First-principles data

crystal  space group  case  functional  result  experiment
F6Ge2Ni  C2/m, No. 12  -  DFT (LDA)  largest on-site spin moment 1.662 Bohr magnetons  -
Ta5Mn4Co  P4/mmm  -  DFT (PBEsol)  elastic stiffness constant C13 160.9 GPa; elastic stiffness constant C33 421.9 GPa; elastic stiffness constant C44 82.05 GPa; largest on-site spin moment 1.220 Bohr magnetons; Poisson's ratio (Voigt–Reuss–Hill average) 0.322; longitudinal wave velocity of the polycrystalline aggregate 5.226 km s⁻¹  -
AlB2-type TaB2  P6/mmm  +3.6% shear strain between [0001] and [11-20]  HSE12s  calculated band gap 0.00 eV  unstrained TaB2 (P6/mmm): band gap = 0 eV (metallic, no gap)
C6H5N3OSe  P2_1, No. 4  6 GPa  DFT (LDA)  electron effective mass 3.36 m₀  -
SnCdSe2  P3m1  -  evGW0@r2SCAN  calculated band gap 0.92 eV  -
MoNi9As2  P4/mmm  +3.6% biaxial strain in the (110) plane, other dimensions held  DFT (r2SCAN)  mean distance to the closest neighbouring atom 2.516 Å; shortest Ni nearest-neighbour distance 2.515 Å; first-shell Ni bond distance (max.) 2.713 Å  -
Nb7Ni  Im-3m, No. 229  -  DFT (r2SCAN)  Poisson's ratio (Voigt–Reuss–Hill average) 0.362; longitudinal wave velocity of the polycrystalline aggregate 5.385 km s⁻¹; transverse acoustic velocity v_T in polycrystalline form 2.505 km s⁻¹; Debye characteristic temperature from elastic data 326.4 K  -
AuPd3Y2  P4mm, No. 99  uniaxial strain ∥ [100]: +1.5%  DFT (r2SCAN)  E(ε) − E(0) 0.889 meV atom⁻¹; tension-positive uniaxial stress 0.932 GPa  -
Rh4Ru5  I4/mmm, No. 139  in the unit cell of Rh4Ni5  DFT (r2SCAN)  N(E) within ~0.2 eV of E_F 0.816 states/eV per atom  -
PbTa2O6  P-31m  -  hybrid DFT (HSE06)  E_f -2.62 eV atom⁻¹  -
C10H4Cl5NO2S  P-1, No. 2  -  BEEF-vdW  atomic volume 16.8 Å³/atom  volume = 15.86 Å³/atom (294 K, diffraction)
CuAgSn  R-3m  -  SOGGA11  N(E) within ~0.2 eV of E_F 0.337 states/eV per atom  -